Computed values

Calculations on a Se_Te⁰ center (site 3 of 4) in Ge₇SSe₂Te₄ [Cm, No. 8] (cell size N_atoms = 42) with r2SCAN yield a theoretical largest gap near EF of 0.466 eV and a theoretical energy gap between occupied and unoccupied states of 0.466 eV.
With PBE0, we obtain for lithium strontium silver oxide (LiSr₂AgO₄) [P4/mmm, No. 123] a theoretical largest gap near EF of 2.942 eV and a theoretical energy gap between occupied and unoccupied states of 2.942 eV.
With HSE06, we obtain for a Ge_C center in scandium carbide (Sc₄C₃) [I4̄3d, No. 220] (1 in every 12 substituted) a theoretical largest gap near EF of 0.830 eV and a theoretical energy gap between occupied and unoccupied states of 0.830 eV.
With HSE06, we obtain for a Pt_Zr center in scheelite ZrGeO₄ (1 in every 4 substituted) a theoretical largest gap near EF of 3.629 eV and a theoretical energy gap between occupied and unoccupied states of 3.629 eV.
Calculations on yttrium scandium indium nitride (YScInN₃) [C2, No. 5] with DD-r2SCANH yield a theoretical largest gap near EF of 2.743 eV and a theoretical energy gap between occupied and unoccupied states of 2.743 eV.
Calculations on K substituting for Sr in SrMgH4 [Cmc21] (8.33% K) with MGGAC yield a theoretical largest gap near EF of 3.564 eV and a theoretical energy gap between occupied and unoccupied states of 0.000 eV.
Calculations on a Caᵢ⁰ center in calcium zirconium selenide (Ca₆ZrSe₈) [Fm3̄m, No. 225] (cell size N_atoms = 30) with HSE06 (remark: doubtful: the run may have ended in a false, metastable or unconverged electronic or spin state) yield a theoretical largest gap near EF of 2.039 eV, a total magnetization of the cell of 0.500 μ_B and a highest spin magnetic moment among all atomic sites of 0.197 μ_B.
Experiment gives undoped Lu2Si2O7 (C2/m) an optical gap of 7.15 eV (10 K, exciton peak in synchrotron VUV luminescence excitation). With PBEsol, we obtain for a neutral O vacancy (site 3 of 4) in Lu2Si2O7 [P41212] (44-atom cell) a theoretical largest gap near EF of 4.354 eV and a theoretical energy gap between occupied and unoccupied states of 4.354 eV.
With r2SCAN, we obtain for a neutral Sr vacancy (site 1 of 2) in NaSr2LaS4 [P2/m] (32-atom cell) (remark: doubtful: the moment doesn't fit the electron count, so bands are partly filled on this k-mesh) a theoretical largest gap near EF of 2.150 eV and a theoretical energy gap between occupied and unoccupied states of 0.000 eV.
Calculations on ScCuOS [R3̄m, No. 166] with M06 yield a theoretical largest gap near EF of 3.073 eV and a theoretical energy gap between occupied and unoccupied states of 3.073 eV.
When InGaZnO4 (R-3m) is measured, the band gap is 3.5 eV (single crystal). Calculations on indium gallium zinc oxide (InGaZnO₄) [R3m, No. 160] with PBEsol+SOC yield a theoretical largest gap near EF of 1.160 eV and a theoretical energy gap between occupied and unoccupied states of 1.160 eV.
With rMS-RPBEl, we obtain for CuBC₄N₄ [P4̄3m, No. 215] a theoretical largest gap near EF of 3.422 eV and a theoretical energy gap between occupied and unoccupied states of 3.422 eV.
Measurements on undoped BaTiO3 (P4mm) find a band gap of 3.4 eV (bulk). Calculations on a Zr_Ti center in barium titanium oxide (BaTiO₃) [Amm2, No. 38] (dopant: Zr, 25%) with r2SCAN (remark: doubtful: the cells may differ in a second way, such as a distortion that only some of them made, so their differences needn't come from the stated change) yield a theoretical largest gap near EF of 3.051 eV and a theoretical energy gap between occupied and unoccupied states of 3.051 eV.
Calculations on a Ba_Cs center (18-fold site) in cesium iron oxide (Cs₆Fe₂O₅) [Cm, No. 8] (1 in every 12 substituted) with PBEsol yield a theoretical largest gap near EF of 0.986 eV and a theoretical energy gap between occupied and unoccupied states of 0.000 eV.
With PBEsol, we obtain for a V_Pb⁰ center (next to 1 S and 5 Se) in Pb₅SSe₃Te [I4mm, No. 107] (cell size N_atoms = 30) a theoretical largest gap near EF of 0.414 eV and a theoretical energy gap between occupied and unoccupied states of 0.000 eV.
With HSE06, we obtain for Cd4SSeTe2 [Amm2] a theoretical largest gap near EF of 1.303 eV and a theoretical energy gap between occupied and unoccupied states of 1.303 eV.
With PBEsol, we obtain for a Sn_Ga center (site 1 of 2) in scandium indium gallium nitride (ScInGaN₃) [C2/m, No. 12] (1 in every 4 substituted) a theoretical largest gap near EF of 1.340 eV and a theoretical energy gap between occupied and unoccupied states of 0.000 eV.
Calculations on Ge substituting for Pb (site 2 of 2) in AcFePb2O6 [R3] (1 in 6) with HISS yield a theoretical largest gap near EF of 2.056 eV, a theoretical energy gap between occupied and unoccupied states of 2.056 eV, a total magnetization of the cell of 15 μ_B and a highest spin magnetic moment among all atomic sites of 4.276 μ_B.
As measured, undoped Bi2Se2Te (alloy, R-3m) has a band gap of 0.25 eV (ARPES at 10-80 K). With HISS+SOC, we obtain for Lu substituting for Bi in skippenite (Bi2Se2Te) [R-3m] (7.14% Lu) (remark: doubtful: the result may have an error that comes from the set-up or the analysis) a theoretical largest gap near EF of 0.751 eV.
Calculations on a C_N center (site 7 of 8) in yttrium scandium indium nitride (YSc₄In₃N₈) [Cm, No. 8] (1 in every 16 substituted) with HSE06 yield a theoretical largest gap near EF of 1.160 eV, a theoretical energy gap between occupied and unoccupied states of 0.494 eV, a total magnetization of the cell of 1 μ_B and a highest spin magnetic moment among all atomic sites of 0.480 μ_B.
Calculations on a V_Cr⁰ center (4-fold site) in potassium chromium oxide (KCr₃O₈) [P1̄, No. 2] (cell size N_atoms = 36) with r2SCAN+rVV10 (remark: doubtful) yield a theoretical largest gap near EF of 0.618 eV.
Experimentally, In0.5Al0.5N (alloy, wurtzite, P63mc) has an optical gap of 2.56 eV (film, sputtered on sapphire, degenerate n-type 10^20-10^21 cm-3, Burstein-Moss shifted). With GW (G0W0@r2SCAN), we obtain for a V_In⁰ center (site 3 of 3) in ordered In₀.₅Al₀.₅N [Cm, No. 8] (cell size N_atoms = 32) a theoretical largest gap near EF of 1.159 eV and a theoretical energy gap between occupied and unoccupied states of 1.159 eV.
Calculations on Ba2TlNbO6 [R-3] with MS0 yield a theoretical largest gap near EF of 2.435 eV and a theoretical energy gap between occupied and unoccupied states of 2.435 eV.
Calculations on CaZrSi₂O₇ [C2, No. 5] with N12-SX yield a theoretical largest gap near EF of 6.852 eV and a theoretical energy gap between occupied and unoccupied states of 6.852 eV.